Simulation summary

Formula & Symmetry & Case & Method & Volume per atom [Å³ per atom] & measured \\
\hline
Ba2SrCa7Mg2 & I4mm, #107 & - & BEEF-vdW & 44 & - \\
GeSi7 & Pmm2 & +3% uniaxial strain along [001] & GAM & 21 & - \\
Hf2In2N & R-3m & at 4 GPa & DFT (r2SCAN) & 18 & - \\
NaAlP2SeS5 & P1 & - & r²SCAN+D3(BJ)-ATM & 22 & - \\
Hf3Ru6In2Ga & Immm, #71 & - & DFT (r2SCAN) & 16 & - \\
Pt8Pd2ZnHg & I4/mmm, #139 & - & MACE-MPA-0 (machine-learned potential) & 16 & - \\
Ti3TaIn2 & P4/mmm, #123 & under 5 GPa pressure & DFT (PBEsol) & 17 & - \\
Ga3Al3P2Sb4 & P3m1, #156 & -0.75% [11-20] uniaxial strain & DFT (r2SCAN) & 26 & - \\
Zr3SeTe5 & P3m1 & - & r²SCAN+D3(BJ) & 30 & - \\
Mg2Y3Ag & P4/mmm & - & optB88-vdW & 26 & - \\
CaMgPO4F & C2/c & - & TM & 11 & - \\
SnSb3 & R-3m & - & DFT (PBEsol) & 29 & - \\
PtTe & R-3m, #166 & - & SCAN+rVV10 & 22 & volume 22.65 Å³/atom (diffraction) \\
AlIn3S8 & Cm, #8 & - & rVV10 & 23 & - \\
SrBiAsO6 & P312, #149 & +2.4% isotropic strain within the (0001) plane & r²SCAN+D3(BJ) & 14 & - \\
LaLuNb2O8 & Cm, #8 & +1% isotropic strain within the (001) plane & r²SCAN+rVV10 & 13 & - \\
2H-SnS2 & P-3m1 & - & r²SCAN+rVV10 & 23 & - \\
AlB4N5 & I-4m2 & +1% uniaxial strain along [110] & DFT (PBEsol) & 7 & - \\
ZnCd2Al2S6 & P1, #1 & - & PET-MAD-S 1.6 (machine-learned potential) & 23 & - \\
LuScSe2 & R3m, #160 & - & optB86b-vdW & 21 & - \\
SrPd2In & R-3m, #166 & - & MACE-MPA-0 (machine-learned potential) & 25 & - \\
MoB & I41/amd & - & hybrid DFT (HSE06) & 10 & volume 10.23 Å³/atom (diffraction) \\
TaNbCSe2 & P3m1, #156 & - & HSE06+D3(BJ) & 16 & - \\
WTaNbMo3 & Cmm2, #35 & - & DFT (r2SCAN) & 16 & - \\
trigonal BaSi2 & P-3m1 & -0.75% biaxial strain in the (10-10) plane & hybrid DFT (HSE06) & 25 & unstrained BaSi2 (P-3m1): volume 25.20 Å³/atom (diffraction) \\
ScO2 & C2/m & - & DFT (PBEsol) & 10 & - \\
gamma-indium(II) selenide & R3m, #160 & +2.4% isotropic strain within the (0001) plane & r²SCAN+D3(BJ) & 30 & - \\
ZnInSn & P4/nmm, #129 & - & r²SCAN-L & 25 & - \\
InGaAl2N4 & P-42m & +1% biaxial strain in the (001) plane & PBEsol+D3(BJ) & 12 & - \\
ZrHf2Ru & P4mm, #99 & - & optPBE-vdW & 20 & - \\
Sr2Al3Zn & R-3m, #166 & - & MACE-MPA-0 (machine-learned potential) & 23 & - \\
AlB2P3 & P3m1 & at 7.5 GPa & DFT (r2SCAN) & 14 & - \\